{"formula": "triclinic Sr₆Nb₂O₁₁", "sg": "P1, #1", "xc": "r2SCANh", "magnetic moment [μ_B/atom]": 0.00}
{"formula": "Mo4Ni3", "sg": "P6/mmm", "xc": "r2SCAN", "volumetric mass density [g/cm³]": 9.98, "decomposition energy ΔE_d (compound minus competing phases) [meV per atom]": 71, "cohesive energy of the solid [eV/atom]": 5.17, "DOS at the Fermi level [per eV per atom]": 0.84}
{"formula": "orthorhombic Zr₄BN(211)", "sg": "Imma, #74", "xc": "r2SCAN", "surface formation energy [J m-2]": 2.02}
{"formula": "tetragonal NaNdW₂O₈", "sg": "I-4, #82", "xc": "DD-r2SCANH", "remark": "4f levels left out", "DD-r²SCANH direct–fundamental gap difference E_g,dir − E_g [eV]": 0.07}
{"formula": "orthorhombic Ti₃ON", "sg": "Imm2, #44", "xc": "r2SCAN+rVV10", "heat of formation [eV/atom]": -2.01}
{"formula": "WC-type NbN", "sg": "P-6m2, #187", "xc": "r2SCAN", "cell volume per atom [Å³/atom]": 10.8, "expt.": "volume 10.44 Å³/atom (diffraction)"}
{"formula": "tetragonal NaZn₂InTe₄", "sg": "I-42m, #121", "xc": "HSE06", "magnetic moment [μ_B/atom]": 0.00}
{"formula": "CuAl2-type Ta₂Ni", "case": "spin-orbit: if heavy", "xc": "the bands' velocities (r2SCAN, with PBEsol's spin-orbit correction)", "ħω_p (r2SCAN, incl. any SOC correction) [eV]": 3.71}
{"formula": "tetragonal YPt₇Sb₂", "sg": "I4/mmm, #139", "xc": "r2SCAN", "heat of formation [eV/atom]": -0.64}
{"formula": "orthorhombic GdScO₃", "sg": "Pnma, #62", "xc": "PBE0", "electronic band gap at the PBE0 level [eV]": 6.95}
{"formula": "orthorhombic La₄Zn₃O₉", "sg": "Pnma, #62", "xc": "r2SCAN0", "ε(0)": 37.1}
{"formula": "rhombohedral HgIn₄P₄S(10-11)", "sg": "R3m, #160", "xc": "r2SCAN", "surface formation energy [J m-2]": 0.80}
{"formula": "rock salt HfN", "xc": "PBEsol", "ω_ln [meV]": 25.7, "clean-limit London penetration depth [nm]": 28, "coherence length ξ of the defect-free superconductor [nm]": 122, "relative width of the superconducting gap distribution on the Fermi surface [%]": 44, "λ⟨ω²⟩ [meV²]": 1095}
{"formula": "MgPd3Sn", "sg": "Cmcm", "xc": "r2SCAN", "cell volume per atom [Å³/atom]": 16.3}
{"formula": "orthorhombic Sc₂Ni₂Cu", "sg": "Immm, #71", "xc": "r2SCAN+rVV10", "magnetic moment [μ_B/atom]": 0.00}
{"formula": "orthorhombic Ti₂NbSn(001)", "sg": "Cmcm, #63", "xc": "PBEsol", "WF [eV]": 4.41}
{"formula": "monoclinic Cd₃Te₂Se", "sg": "Cc, #9", "case": "temperature: 600, carriers: holes, doping: 19", "xc": "r2SCAN's bands with HSE06's correction to the gap (with spin-orbit coupling)", "calculated band gap in the presence of spin-orbit coupling [eV]": 1.26}
{"formula": "delta-Lu₆UO₁₂", "xc": "r2SCAN", "magnetic moment [μ_B/atom]": 0.00}
{"formula": "monoclinic SbTe₅(102)", "sg": "P2/m, #10", "xc": "r2SCAN+rVV10", "surface formation energy [J m-2]": 0.38}
{"formula": "tetragonal Mg₄Ag₅In", "sg": "P4/mmm, #123", "xc": "r2SCAN with the coupling to phonons", "Sommerfeld constant from r2SCAN with any spin-orbit coupling correction included [mJ/(mol K²)]": 8.43}
{"formula": "hexagonal Na₅Au₁₀Ga₁₆(10-11)", "sg": "P6₃/m, #176", "xc": "r2SCAN", "surface formation energy [J m-2]": 0.73}
{"formula": "monoclinic Y₄CN(201)", "sg": "C2/m, #12", "xc": "r2SCAN", "surface formation energy [J m-2]": 1.13}
{"formula": "rhombohedral PdSnSe₂", "sg": "R-3m, #166", "xc": "r2SCAN+rVV10", "magnetic moment [μ_B/atom]": 0.00}
{"formula": "alpha-BiFeO₃", "case": "temperature: 300", "xc": "Boltzmann equation in PBEsol", "PBEsol-BTE average phonon linewidth normalized by frequency at room temperature [%]": 5.07, "interband tunnelling share of κ_lat at room temperature (Boltzmann equation, PBEsol functional) [%]": 14.71}